crystal, space group, system, functional, remark, result, measured
CdZnTe2, R3m, -, PBE+D3(BJ), -, average volume per atom 31.4 Å3/atom, -
SnMg6P, Amm2, -, LDA, -, formation energy per atom -0.05 eV/atom, -
In2Sc2YN5, Imm2, -, SevenNet-l3i5 (machine-learned potential), -, lowest q = 0 optical phonon frequency ν_opt (minus sign if imaginary) 98.71 cm-1, -
MgZnO2, P3m1, "+3% biaxial strain in the (0001) plane, other dimensions held", PBEsol, -, electron band mass 0.23 m_e, -
ZrHfO4, I-4m2, -, RPBE, -, average volume per atom 14.7 Å3/atom, -
fluorite CaF2, -, +1% uniaxial strain along [001], PBEsol, -, mass density 3.227 g/cm3; mean nearest-neighbour distance 2.354 angstrom; d_min(F–first shell) 2.354 angstrom; maximum first-shell bond length around fluorine 2.354 angstrom; mean transverse normal strain -0.222 %, "unstrained CaF2 (CaF2 type, Fm-3m): density = 3.18 g/cm³"
InY3N4, I4/mmm, -, PET-OMAD-S (machine-learned potential), -, average volume per atom 13.9 Å3/atom, -
MoVSe3S, P3m1, -, r²SCAN+rVV10, -, magnetization M 0.16 μ_B/atom, -
BiSnBr, P3m1, -, PBE+D3(BJ), -, formation energy per atom -0.19 eV/atom, -
Ag2ClBr, R-3m, -3% biaxial strain in the (0001) plane, PBE, -, lowest q = 0 optical phonon frequency ν_opt (minus sign if imaginary) 17.37 cm-1, -
B2 AgSc, Pm-3m, -, PBEsol, -, formation energy per atom -0.30 eV/atom, formation enthalpy = -52.5 kJ/mol
Sn2Au3Ni3, Pm, -, SCAN, doubtful: it includes the strain energy of another functional's geometry, formation energy per atom -0.01 eV/atom, -
In4Al2P3Sb3, Cm, "+3% biaxial strain in the (001) plane, other dimensions held", PET-OMat-S (machine-learned potential), -, strain energy per atom 18.23 meV per atom; average in-plane stress (tensile positive) 3.130 GPa, -
SnScSe2I, I-4m2, +2% uniaxial strain along [001], PBE, without LO-TO splitting, highest-frequency Γ mode without LO–TO splitting 241 cm-1, -
Zn4Se3Te, Cm, +1% uniaxial strain along [010], PBE, -, a-axis lattice constant 13.70 angstrom; b 4.184 angstrom; cell length c 7.136 angstrom; mass density 5.170 g/cm3; mean nearest-neighbour distance 2.504 angstrom; d_min(Te–first shell) 2.624 angstrom, -
SnS2, -, "sheet, +2% biaxial strain in its plane", PBEsol, -, IP 6.90 eV, -